First-principles data

DFT (r2SCAN) run on BePrN (#63), (111) slab finished: work function = 2.59 eV
DFT (r2SCAN) run on Cu5K2Te5 (#63), (023) slab finished: work function = 4.45 eV
DFT (r2SCAN) run on NiCeGe (#194), (10-13) slab finished: work function = 2.81 eV
DFT (r2SCAN) run on rock-salt InSe (Fm-3m), (331) surface finished: work function = 4.23 eV; vs experiment: InSe (R3m): work function = 4.5 eV ((001) face, XPS secondary-electron cutoff)